DFT results

MnAl6Ge2 in P-62m; DFT (r2SCAN); heat of formation: 0.02 eV atom⁻¹
C₄H₈N₁₀S₈ in P1̄; r2SCAN+D4; softest optical mode frequency at q = 0 (negative if unstable): 39.72 1/cm; average electronic part of the relative permittivity: 4.822; polarization-averaged long-wavelength refractive index: 2.196
SbPbF₇ in P1̄; rVV10; CBM effective mass: 1.21 m_e
V₂Cu₃Ni₃ intermetallic in Pmmm; DFT-PBEsol; average DOS within approximately ±0.2 eV of the Fermi level: 1.282 states/eV per atom; spin polarization near E_F: 77.34 %; maximum local spin moment: 1.596 μ_B
PtPd2Sn in P4/mmm; DFT (r2SCAN); average DOS within approximately ±0.4 eV of the Fermi level: 0.335 states/eV per atom
HgGa₄P₄Te in R3m; DFT-PBEsol; average DOS within approximately ±0.2 eV of the Fermi level: 0.081 states/eV per atom
TiCo₂NiAl₂ intermetallic in Amm2; DFT-PBEsol; heat of formation: -0.59 eV atom⁻¹
Ba₂Li₄Sn₂SeS₅Te₂ in Cm; PET-OMat-S+D3(BJ) (machine-learned potential); compression modulus: 33 GPa
yttrium cobalt tungsten oxide (Y₂CoWO₆) in R3̄; DFT-PBEsol; heat of formation: -2.43 eV atom⁻¹
VPd₃ intermetallic in Pm3̄m, (001) biaxial strain, ε = +0.5%; r2SCAN-L; mean atomic volume: 14.9 A^3/atom [experiment: unstrained VPd3 (I4/mmm): volume 14.34 Å³/atom (diffraction)]
RbPbBi in P63mc; DFT (LDA); softest optical mode frequency at q = 0 (negative if unstable): 27.55 1/cm
CaSnC₂O₆ in R3̄, (0001) biaxial strain, ε = +3%; DFT (r2SCAN); calculated E_g (direct): 4.200 eV